First-principles data

crystal	symmetry	system	theory	mean atomic volume [Å3/atom]	experiment
O4 U1 Y1	No. 141	-	HSE06 hybrid DFT	13	-
Fe7 Ni1	No. 65	under biaxial strain of +1.2% in the (001) plane	PET-OMat-S (machine-learned potential)	12	-
fcc copper	-	-	EAM (force field)	12	volume 11.81 Å³/atom (diffraction)
S2 Se8 Sn3 V2	No. 156	-	r²SCAN+rVV10	24	-